First-principles data

| Crystal | Symmetry | System | Method | Remark | Result | experimental value |
|---|---|---|---|---|---|---|
| Ni2Co2RuSi10 | R3m | uniaxial strain ε = -3% along [1-100] | PBEsol | - | electronic density of states near the Fermi level (within about 0.4 eV) 0.262 states/eV per atom; elastic strain energy 5.534 meV per atom; uniaxial stress (tension positive) -5.056 GPa | - |
| aluminum antimonide (AlSb) | P4/mmm | - | PBEsol | - | heat of formation 0.3 eV atom⁻¹ | AlSb (zincblende, F-43m): formation enthalpy -50.4 kJ/mol (298.15 K) |
| RuIrGeSi | P4mm | - | r²SCAN | without LO-TO splitting | highest optical phonon frequency at Γ 397 cm^-1 | - |
| ZrHfSr2O6 | P4/mmm | cell parameters taken from Ba2HfZrO6 | r²SCAN | doubtful | directional harmonic mean hole mass ⟨1/mh*⟩⁻¹ 1.334 m₀ | - |
| In2ScYN4 | Pmmm | - | PET-MAD-S 1.6 (machine-learned potential) | - | lowest zone-center optical phonon frequency (negative if imaginary) 113.9 cm^-1 | - |
| ordered In0.5Al0.5Sb | Cm | - | PBEsol | - | lattice parameter along the a axis 22.14 Å; cell length b 4.087 Å; c-axis length 7.078 Å; density 6.320 g/cc; mean nearest-neighbour distance 2.880 Å; ∠(a, c) of the conventional cell 108.5 ° | - |
| LaFeO3 | Pnma | +1.5% biaxial strain in the (010) plane | PBEsol | - | lattice parameter along the a axis 5.467 Å; cell length b 7.533 Å; c-axis length 5.529 Å; density 7.081 g/cc; mean nearest-neighbour distance 2.038 Å; minimum first-shell coordination distance d_min of Fe 1.915 Å | LaFeO3 (perovskite, Pnma): a = 3.92 Å (on the paper's own axes); unstrained LaFeO3 (orthorhombic perovskite, Pbnm setting, Pnma): density 6.656 g/cm³ (X-ray density) |
| ordered Mg0.2Zn0.8O | P3m1 | uniaxial strain ε = +3% along [1-100] | PBE | - | calculated minimum direct band gap 0.918 eV | Mg0.2Zn0.8O (alloy, Fm-3m): smallest direct gap 4.73 eV (film, abstract says band gap) |
| Ta2BiYO4S4 | - | two-dimensional crystal | WC | doubtful | ionisation energy 5.0 eV | - |
| VO | Cmcm | - | PBEsol | - | mean atomic volume 9 Å^3/atom | VO (Fm-3m): volume 8.74 Å³/atom (diffraction) |
| GeAsO3 | Fm-3m | - | SCAN | - | directional harmonic mean hole mass ⟨1/mh*⟩⁻¹ 0.876 m₀ | - |
| YInSc2N4 | P4/mmm | - | PBEsol | doubtful: the gap is so narrow that the bands may be inverted | electron effective mass 0.20 m₀ | - |
| ordered GaSe0.5S0.5 | - | two-dimensional crystal, in-plane strain: +4%, biaxial | vdW-DF-cx | doubtful | CBM depth below vacuum 4.6 eV | - |
| ordered Sn0.125Si0.875 | P-4m2 | - | PBEsol | - | B0 84 GPa | - |
| In3GaAl2N6 | P3m1 | +1.2% biaxial strain in the (11-20) plane | PBEsol | - | directional harmonic mean hole mass ⟨1/mh*⟩⁻¹ 0.267 m₀; elastic strain energy 3.434 meV per atom; average in-plane normal stress (+ tensile, − compressive) 3.635 GPa | - |
| PbAl2BaO6 | R32 | - | PBE | - | density 7.019 g/cc; mean nearest-neighbour distance 2.045 Å; lattice parameter along the a axis 5.463 Å; c-axis length 13.58 Å | - |
| HfZr4N5 | Immm | - | r²SCAN | - | lattice parameter along the a axis 3.231 Å; cell length b 4.573 Å; c-axis length 16.18 Å; density 8.521 g/cc; mean nearest-neighbour distance 2.272 Å | - |
| Hf2Zr3C5 | R-3m | -1% biaxial strain in the (10-10) plane | PBE | - | out-of-plane strain normal to (10-10) 0.517 % | - |
| La2CoAlO6 | P4/mmm | - | HSEsol | - | total magnetic moment per atom 0.0 Bohr magnetons per atom | - |
| Zr2SnCaO6 | P4/mmm | - | r²SCAN | without LO-TO splitting | highest optical phonon frequency at Γ 793 cm^-1 | - |
| delafossite CoPdO2 | - | uniaxial strain ε = -1.5% along [11-20] | PBEsol | doubtful | electronic density of states near the Fermi level (within about 0.2 eV) 0.176 states/eV per atom | - |
| Fe2Sr3O5F2 | I4/mmm | - | r²SCAN | - | total magnetic moment per atom 0.0 Bohr magnetons per atom | - |
| SnCoPF | P4/mmm | - | CHGNet 0.3.0 (machine-learned potential) | without LO-TO splitting | highest optical phonon frequency at Γ 251 cm^-1 | - |
| YSc6N7 | C2/m | -2% biaxial strain in the (010) plane | PBEsol | - | longest center-to-vertex distance in the Y coordination polyhedron 2.320 Å; out-of-plane strain normal to (010) 1.032 % | - |